Simulation summary

Q: What does a Pourbaix diagram (r²SCAN, with tabulated energies of ions and oxides) give for Pd3Te2 in No. 155 (pH: 0)?
A: The Pourbaix decomposition energy at pH 0 and 0.8 V is 0.26 eV atom⁻¹, the atomic fraction lost to dissolution or gas evolution at pH 0 and 0.8 V (excluding O and H) is 100 % and the volume of oxygen-bearing solid decomposition products relative to the original volume at 0.8 V and pH 0 is 0.0.